## trigonal Zn7CaS5Se3 [P3m1]
HSE06 results
theoretical smallest direct gap: 2.413 eV

## orthorhombic NbAlO4 [Cmmm]
RS-DDH results
theoretical smallest direct gap: 3.371 eV

## orthorhombic In2CaS4 [Cccm], keeping the CaGa2S4 lattice
HSE06 results
theoretical smallest direct gap: 3.191 eV
experiment: unstrained In2CaS4 (Fd-3m): band gap = 1.98 eV

## Cs3Ag2Br [P4/mmm]
LDA results
remark: doubtful: the gap is so narrow that the bands may be crossed or inverted
theoretical smallest direct gap: 0.698 eV

## trigonal AlAsO4 [P3_121], +1.5% (0001) biaxial strain, out-of-plane dimension fixed
DD-RSH-CAM results
theoretical smallest direct gap: 9.508 eV

## tetragonal Ga4BAs5 [I-4m2], keeping the Ga4BP5 lattice
HSE06 results
theoretical smallest direct gap: 1.017 eV

## rhombohedral Sr4N2ClI [R-3m]
HSE06 results
theoretical smallest direct gap: 2.922 eV

## cubic SrGeF6 [Fm-3m], under biaxial strain of -2.4% in the (111) plane
HSE06 results
theoretical smallest direct gap: 8.717 eV
energy relative to the unstrained cell: 2.654 meV/atom
mean in-plane stress, positive in tension: -0.946 GPa

## trigonal Al3In3P2As4 [P3m1]
B1WC results
theoretical smallest direct gap: 1.514 eV

## tellurantimony (Sb2Te3)
HSE06+D3(BJ) results
theoretical smallest direct gap: 0.181 eV

## InGa5BP7 [R3m]
HSE12s results
theoretical smallest direct gap: 0.699 eV
hole mass (harmonic mean over directions): 0.346 m_e

## In3GaAs4 [P-4m2], -0.75% biaxial strain in the (110) plane
LC-ωPBE results
theoretical smallest direct gap: 5.069 eV
energy relative to the unstrained cell: 1.028 meV/atom
mean in-plane stress, positive in tension: -0.870 GPa
experiment: unstrained In0.75Ga0.25As (alloy, F-43m): band gap = 0.57 eV (12 K, band-to-band photoluminescence peak)

## hexagonal CdCsP [P-6m2]
HSE03 results
theoretical smallest direct gap: 0.863 eV

## CB4Cl6O [R3m], at 1.5 GPa
DD-RSH-CAM results
theoretical smallest direct gap: 7.170 eV

## monoclinic ZnCa2O2Br2 [C2/m]
DD-RSH-CAM results
theoretical smallest direct gap: 6.556 eV

## BaTeO3 [P21/m]
HSE06 results
theoretical smallest direct gap: 3.887 eV
experiment: smallest direct gap = 3.8 eV (powder, diffuse reflectance)

## rhombohedral Ga2Zn3Se6 [R3], +2% [0001] uniaxial strain, lateral dimensions fixed
HSE06 results
theoretical smallest direct gap: 2.226 eV

## rhombohedral AlLaO3, [11-20] axis strained uniaxially by -1%
HSE06 results
theoretical smallest direct gap: 4.928 eV
experiment: unstrained AlLaO3 (R-3c): band gap = 5.6 eV (single crystal, optical measurement)

## orthorhombic CuLaO3 [Ama2]
HSE06 results
theoretical smallest direct gap: 2.708 eV

## orthorhombic PtK2P2 [Cmcm]
HSE06 results
theoretical smallest direct gap: 1.375 eV

## hexagonal NaF [P6_3/mmc]
PBEsol+D3 results
theoretical smallest direct gap: 5.605 eV
experiment: NaF (rock-salt, Fm-3m): band gap = 12.0 eV (approximate)

## orthorhombic Hf2CaBaO6 [Imm2], keeping the SrCaHf2O6 lattice
GW (G₀W₀@PBEsol) results
theoretical smallest direct gap: 5.815 eV

## ZrFeRhGa [F-43m], at 9 GPa
HSE06 results
theoretical smallest direct gap: 0.875 eV

## trigonal ZnHg2Mg3S6 [P3m1]
HSE06 results
theoretical smallest direct gap: 1.635 eV